Simulation summary

With revTPSS, we obtain for BaAu4As2 [No. 166] a theoretical band gap of 0.0 eV. With GFN1-xTB (tight binding), we obtain for TiMo2S3Se3 [P3m1] (remark: doubtful: it relaxed to a cell whose proportions differ from the given one's by over 8%) a bulk modulus of 50 GPa. With DFT-PBE, we obtain for hexagonal BaVSe3 [No. 194] (+2% biaxial strain in the (0001) plane) a volume of 26 Å³/atom. When unstrained BaVSe3 (P63/mmc) is measured, the volume is 24.87 Å³/atom (diffraction). With GFN1-xTB (tight binding), we obtain for body-centered cubic Cu (at 9 GPa) a volume of 13 Å³/atom. As measured, Cu (Fm-3m) at ambient pressure has a volume of 11.60 Å³/atom (diffraction).